Computed values

formula  symmetry  system  experimental value  functional  remark  result
fluorite-type AuGa$_{2}$  -  under 10 GPa pressure  -  GGA-PBEsol  without LO-TO splitting  highest Γ-point phonon frequency 183 cm-1
rhombohedral ZnSiN$_{2}$  R3m, #160  (0001) in-plane biaxial strain of +1.5%  -  PBEsol on HSE06 bands + SOC  -  μ$_{n}$ (directional avg., T = 300 K) 651.3 cm²/Vs; directionally averaged electron mobility in the plane of the applied strain at T = 300 K 771.1 cm²/Vs; electron mobility μ$_{⊥}$ (perpendicular to the strained plane, T = 300 K) 411.8 cm²/Vs; p-type carrier mobility at 300 K (orientational average) 42.44 cm²/Vs; mean mobility of holes parallel to the strained plane at 300 K 58.37 cm²/Vs; μ$_{h}$,⊥ (⊥ to strained plane, T = 300 K) 10.58 cm²/Vs
sellaite (MgF$_{2}$)  -  under 6 GPa pressure  -  GGA-PBE  -  average electron effective mass 0.52 m_0
WC-type MoC  -  under 10 GPa pressure  -  GGA-PBE  -  DOS within ~0.2 eV of E$_{F}$ 0.207 states/eV per atom; Fermi-surface average of v$_{F}$ 5.718 10⁵ m/s
O3-lithium cobalt dioxide  -  pressure: 6 GPa  LiCoO2 (R-3m) at ambient pressure: a = 2.817, c = 14.059 Å (powder); LiCoO2 (layered rhombohedral, R-3m) at ambient pressure: density 5.05 g/cm³  GGA-PBEsol  -  cell length a 2.791 Å; unit-cell edge length c 13.57 Å; mass per unit volume 5.328 g cm⁻³; average nearest-neighbor distance 1.934 Å; shortest center-to-vertex distance in the O coordination polyhedron 1.897 Å; distance from O to its farthest first-shell neighbor 2.046 Å
antifluorite Li$_{2}$O  -  (001) in-plane biaxial strain of -1%  -  GGA-PBEsol  doubtful  isotropic average of the lattice thermal conductivity tensor at 300 K 22.29 W m⁻¹ K⁻¹; 300 K lattice thermal conductivity (LTC) transverse to the c axis 22.08 W m⁻¹ K⁻¹; direction-averaged lattice contribution to the thermal conductivity at 300 K with every element isotopically pure 23.07 W m⁻¹ K⁻¹
AlB2-type NbB$_{2}$  P6/mmm, #191  -  Debye temperature 606 K (calorimetric, low-temperature heat capacity)  PET-OMAD-S (machine-learned potential)  -  C44 219.6 GPa; max. Γ phonon freq. (computed cell) 764.6 cm-1; isotropic Poisson ratio (VRH) 0.207; longitudinal wave velocity of the polycrystalline aggregate 8.462 km s⁻¹; transverse wave speed c$_{T}$ in a polycrystalline solid 5.145 km s⁻¹; Debye temperature (elastic) 810.2 K
cubic LaY$_{3}$As$_{4}$  Pm-3m, #221  -  -  DFT-LDA  -  calculated E$_{g}$ 0.00 eV
alpha-LiAlO2  R-3m  -  -  HSE06@PBE  -  calculated lowest direct bandgap 8.384 eV
hexagonal TaVN$_{2}$  P-6m2, #187  -  -  rVV10  -  E$_{form}$ -1.16 eV per atom
tetragonal Ti$_{2}$WAl$_{5}$  P4/mmm, #123  -  -  EAM (force field)  -  bulk modulus B$_{0}$ 91 GPa
Pt3Al  I4/mcm  on the lattice of Pt3Ga  -  GGA-PBEsol  -  average nearest-neighbor distance 2.624 Å; Al-site bond length averaged over the 12 nearest neighbours 2.756 Å
hexagonal CoTe  P6$_{3}$/mmc, #194  -  -  r²SCAN  -  resistivity ρ at 300 K 20.7 μΩ cm
Lu  P63/mmc  +1% biaxial strain in the (0001) plane  -  revPBE  -  DOS within ~0.2 eV of E$_{F}$ 1.616 states/eV per atom; Fermi-surface average of v$_{F}$ 3.124 10⁵ m/s
cubic BP  -  -  shear modulus 157 GPa (polycrystal, derived from nanoindentation modulus and X-ray bulk modulus), Young's modulus 362 GPa (polycrystal, nanoindentation), C11 354 GPa (single crystal, picosecond interferometry at room temperature), C12 100 GPa (293 K), C44 160 GPa (293 K), Poisson's ratio 0.15 (polycrystal, derived from nanoindentation modulus and X-ray bulk modulus)  GGA-PBEsol  -  arithmetic mean of the Voigt and Reuss shear moduli 163.6 GPa; E$_{Hill}$ 371.1 GPa; C11 346.1 GPa; C12 80.76 GPa; C44 188.3 GPa; isotropic Poisson ratio (VRH) 0.135
hexagonal close-packed Os  -  -  -  PBE+rVV10L  -  DOS within ~0.2 eV of E$_{F}$ 0.611 states/eV per atom; free-carrier plasma energy averaged over all directions 8.380 eV; ħω_p,ab 7.896 eV; c-axis Drude plasma frequency 9.274 eV; direction-averaged ρλ 5.590 10⁻¹⁶ Ω m²; ab-plane ρ × λ 6.485 10⁻¹⁶ Ω m²